At the LDA (VWN) level, InAl3P3As in Pmm2 (+1.5% biaxial strain in the (001) plane) shows a calculated band gap of 1.4 eV.
According to r2SCAN, tetragonal Heusler FeRh$_{2}$Sn has a calculated band gap of 0.0 eV.
According to B1WC, MgNb2S6 in C2/m has a calculated band gap of 2.2 eV.
According to OFR2, orthorhombic SiSn in Pmma has a calculated band gap of 0.0 eV.
At the SCAN level, orthorhombic Pd$_{5}$Ag$_{3}$ in Cmmm (-0.8% uniaxial strain along [010]) shows a calculated band gap of 0.0 eV.
According to B1WC, monoclinic IrSiTe in P2$_{1}$/c has a calculated band gap of 1.8 eV.
At the r2SCAN level, rhombohedral CdO (cadmium oxide) in R3m (remark: doubtful: the gap is so narrow that the bands may be crossed or inverted) shows a calculated band gap of 0.1 eV. In the lab, CdO (Fm-3m) shows an optical gap of 2.3 eV (direct).
At the ωB97X level, tetragonal InAlP$_{2}$ in P-4m2 shows a calculated band gap of 6.6 eV. As measured, In0.5Al0.5P (zincblende random alloy, F-43m) has a smallest direct gap of 2.6 eV (film, low-temperature optical absorption).